DFT results

MoReSe$_{4}$ in No. 160 / LDA (remark: doubtful: it includes the strain energy of another functional's geometry) / enthalpy of formation -0.36 eV atom⁻¹
Cd2SeTe in R-3m, on the lattice of Sn2SeTe / LDA (remark: without LO-TO splitting) / ω$_{max}$(Γ) 105 cm-1
L21 CrCo$_{2}$Al, +0.8% biaxial strain in the (001) plane / PET-OMat-S (machine-learned potential) / strain-induced change in total energy 1.108 meV/atom / mean in-plane stress σ$_{∥}$ (positive = tensile) 1.940 GPa
Ba$_{2}$LaNbO$_{6}$ in No. 12 / r²SCAN+rVV10 / enthalpy of formation -3.36 eV atom⁻¹
CdInGaSe4 in I-4 / PBE / orientationally averaged effective hole mass (harmonic average) 0.314 m₀
GeSiN2O in Cc, -3% biaxial strain in the (001) plane / PET-OMAD-S (machine-learned potential) / strain-induced change in total energy 15.24 meV/atom / mean in-plane stress σ$_{∥}$ (positive = tensile) -6.369 GPa
YScTa$_{2}$O$_{8}$ in No. 3, -1.6% uniaxial strain along [010] / MACE-MPA-0 (machine-learned potential) / strain-induced change in total energy 1.158 meV/atom / uniaxial tensile stress (negative in compression) -1.809 GPa
Th$_{5}$Sb$_{3}$ in No. 193 / PET-MAD-S 1.6 (machine-learned potential) / atomic volume 30.3 Å³/atom
GeSn$_{5}$N$_{8}$ in No. 6 / PET-OMat-S+D3(BJ) (machine-learned potential) (remark: without LO-TO splitting) / ω$_{max}$(Γ) 794 cm-1
SnGe$_{7}$Si$_{2}$ in No. 160, -2% biaxial strain in the (0001) plane / PBE / unit cell dimension a 4.008 Å / unit-cell parameter c 50.72 Å / ρ 4.824 g/cm^3 / mean NN distance 2.465 Å / shortest Si nearest-neighbour distance 2.426 Å / longest Si–neighbour distance in the first coordination sphere 2.624 Å
HfTaNb2N4 in P2/m, at 10 GPa / r2SCAN / atomic volume 10.6 Å³/atom
wurtzite CuCl in No. 186 / SevenNet-l3i5 (machine-learned potential) / atomic volume 19.7 Å³/atom [lab value: volume = 21.25 Å³/atom (diffraction)]
GaAlN$_{2}$ in No. 156 / LAK / atomic volume 11.1 Å³/atom
Co$_{2}$MnGe in No. 225 / PBEsol / atomic volume 11.3 Å³/atom
Ruddlesden–Popper Sr$_{3}$Ru$_{2}$O$_{7}$ in No. 139 / optB88-vdW / magnetic moment per atom 0.31 μ_B/atom
AgAl in No. 187, -0.8% biaxial strain in the (0001) plane / SCAN / atomic volume 16.0 Å³/atom [lab value: unstrained AgAl (R-3m): volume = 17.18 Å³/atom (diffraction)]
VWMo$_{2}$S$_{8}$ in No. 156 / PBE+D3(BJ) / theoretical band gap 0.00 eV
Ga$_{3}$AlAs$_{4}$ in No. 156, at 4 GPa / PBE / orientationally averaged effective hole mass (harmonic average) 0.140 m₀
As$_{2}$S$_{3}$, free-standing 2D crystal / r2SCAN / theoretical band gap 2.26 eV
In3PAs2 in Imm2 / GFN1-xTB (tight binding) / atomic volume 27.5 Å³/atom
TaNbN2 in P-62m / PBE / enthalpy of formation -1.17 eV atom⁻¹
cotunnite-type BaF$_{2}$ / PBEsol / ρ 5.502 g/cm^3 / mean NN distance 2.619 Å / unit cell dimension a 6.665 Å / unit-cell parameter b 4.024 Å / unit-cell parameter c 7.891 Å / average of the 7 shortest interatomic distances from the Ba site 2.660 Å [lab value: density = 5.409 g/cm³ (orthorhombic)]
BaGe$_{2}$P$_{2}$ in No. 139 / PET-MAD-S 1.6 (machine-learned potential) / lowest zone-center optical phonon frequency (negative if imaginary) 31.99 cm-1
SnSiO$_{4}$ in No. 65 / HSE06@PBE / theoretical minimum vertical band gap 3.692 eV
Gd$_{2}$Fe$_{12}$P$_{7}$ in No. 174 / PBE+U / enthalpy of formation -0.70 eV atom⁻¹
SiC in No. 12 / PBE / electronic density of states near the Fermi level (within about 0.4 eV) 0.071 states/eV per atom
wurtzite MgTe, +2% biaxial strain in the (11-20) plane / GW (G₀W₀@PBE) / theoretical minimum vertical band gap 3.502 eV [lab value: unstrained MgTe (β, wurtzite, P63mc): band gap = 3.49 eV (direct)]
Fe6Al2C in P4/mmm / r2SCAN / theoretical band gap 0.00 eV
TiTa$_{2}$NbC$_{4}$ in No. 10 / LDA / theoretical band gap 0.00 eV
TaWSe$_{2}$Te$_{2}$ in No. 187, +0.75% biaxial strain in the (0001) plane / PBE+D3(BJ) / strain component in the direction normal to (0001) -0.751 %
CsHClF in No. 46, -1.5% biaxial strain in the (010) plane, other dimensions held / PBEsol / static dielectric constant 6.1
SnPtTe4 in P2/m / SevenNet-l3i5 (machine-learned potential) (remark: doubtful: it includes the strain energy of another functional's geometry) / enthalpy of formation -0.24 eV atom⁻¹